Computed values

Sc5Cu2 in C2/c by r2SCAN -> E_f -0.13 eV/atom
BiSe2 in C2/m by optB86b-vdW -> sliding barrier ΔE_slide 3.51 meV Å⁻²
hexagonal SiTa2V3 in P63/mmc, #194 by PBEsol -> bulk modulus B 213 GPa
rhombohedral NaO2Y in R-3m, #166 by r2SCAN -> theoretical energy gap 5.16 eV
rhombohedral In2SSe in R3m, #160 by HSE06 -> theoretical lowest direct bandgap 1.37 eV, theoretical band gap in the presence of spin-orbit coupling 1.35 eV
tetragonal CuGa8In7Sb16 in I-42m, #121 by r²SCAN+rVV10 -> shear elastic modulus 23 GPa, E 59 GPa
rhombohedral AlCo2Fe2 in R-3m, #166, (01-15) surface plane by r2SCAN -> electron work function 4.75 eV
TiV6W5 in Immm by r2SCAN -> crystallographic density Dx 12.14 g/cc, E_hull (compound itself excluded from the hull) 17 meV per atom, cohesive energy per atom 6.10 eV/atom, total density of states (TDOS) at EF 0.95 per eV per atom
orthorhombic Al2Zr in Cmmm, #65 by r2SCAN -> shear elastic modulus 84 GPa, E 200 GPa
rhombohedral O6SbSc3 in R-3, #148 by r2SCAN -> crystallographic density Dx 4.54 g/cc, E_hull (compound itself excluded from the hull) 227 meV per atom, cohesive energy per atom 6.18 eV/atom
tetragonal Cd5SeTe4 in I-4, #82 by HSE06 -> theoretical energy gap 1.52 eV [experiment: Cd5SeTe4 (alloy, F-43m): band gap = 1.43 eV (photoluminescence)]
tetragonal BeCd3S4 in I-42m, #121 by HSE06 -> theoretical lowest direct bandgap 2.70 eV, theoretical band gap in the presence of spin-orbit coupling 2.67 eV, crystallographic density Dx 4.46 g/cc, E_hull (compound itself excluded from the hull) 38 meV per atom
triclinic Ag4Se5Te in P1, #1, (101) surface plane by r2SCAN (remark: perhaps lowered by a distortion) -> surface formation energy 0.23 J m-2
cubic CuTcZr2 in Fm-3m, #225 by r2SCAN -> crystallographic density Dx 8.14 g/cc, E_hull (compound itself excluded from the hull) 33 meV per atom, cohesive energy per atom 5.68 eV/atom, total density of states (TDOS) at EF 0.75 per eV per atom
orthorhombic Hf2O7Sr3 in Ccce, #68 by evGW0 from r²SCAN -> lowest direct quasiparticle bandgap at the evGW₀ level 6.50 eV
tetragonal MoSi2, (001) surface plane by r2SCAN -> surface formation energy 2.46 J m-2
monoclinic Al4CdO7 in C2/c, #15 by an optimally tuned hybrid (PBE-based) -> tuned SR EXX fraction 35.1 %, spread of the Wannier function used for tuning 0.86 Å²
rhombohedral O3PtZn in R-3, #148 by r2SCAN -> crystallographic density Dx 9.44 g/cc, E_hull (compound itself excluded from the hull) 40 meV per atom, cohesive energy per atom 4.15 eV/atom
trigonal Mg2Sb2Sr in P-3m1, #164 by HSE06 -> theoretical lowest direct bandgap 2.20 eV
tetragonal RuTa4 in I4/m, #87 by RPBE -> energy of hydrogen adsorption with the revised Perdew–Burke–Ernzerhof (RPBE) functional -0.87 eV, OH adsorption energy (RPBE) -1.59 eV, RPBE adsorption energy of H relative to that of OH 0.72 eV
TaCo2B2 in C2/m by r2SCAN -> total magnetic moment per atom 0.00 μ_B/atom
Ti2TaMo2 in R-3m, (11-20) surface by PET-MAD, on structures that it relaxed and DFT didn't (remark: on (11−20), O next to Ti, H to Ta and Ti) -> energy barrier for H2O(ads) dissociation from a machine learning force field (MLFF), with structures optimised by the same model 0.29 eV, energy of the H2O dissociation transition state, optimised and evaluated with a machine-learned interatomic potential -0.533 eV
monoclinic GeNiZr2 in P21/m, #11 by r2SCAN -> shear elastic modulus 66 GPa, E 172 GPa
trigonal Hf5K4O12 in P-3m1, #164 by r²SCAN+rVV10 -> cell volume per atom 14.2 Å³ per atom
Sb2Te2S in R-3m, (0001) surface by r²SCAN+rVV10 -> surface formation energy 0.16 J m-2
monoclinic As23Ir8Se in Pm, #6, (010) surface plane by r2SCAN -> surface formation energy 1.01 J m-2
cubic CdO4Sc2 in Fd-3m, #227 by HSE06 -> theoretical lowest direct bandgap 4.54 eV
tetragonal AgCd2InSe4 in I-42m, #121 by r²SCAN+rVV10 -> total magnetic moment per atom 0.00 μ_B/atom
cubic Ru2TaY in Fm-3m, #225 by r2SCAN -> elongation of the equilibrium crystal habit 1, particle flatness (Wulff model) 1, weighted surface energy γ̄ (Wulff shape) 1.932 J m-2, 5 nm particle formation energy -0.104 eV/atom, ECS sphericity 0.94
orthorhombic BaNiO5Pr2 in Immm, #71 by r2SCAN -> crystallographic density Dx 6.82 g/cc, E_hull (compound itself excluded from the hull) 5 meV per atom
monoclinic Co13Fe2 in C2/m, #12, (10-1) surface plane by r2SCAN -> surface formation energy 2.71 J m-2
tetragonal Mn4N3 in I4/mmm, #139, (100) surface plane by RPBE -> energy of hydrogen adsorption with the revised Perdew–Burke–Ernzerhof (RPBE) functional -0.02 eV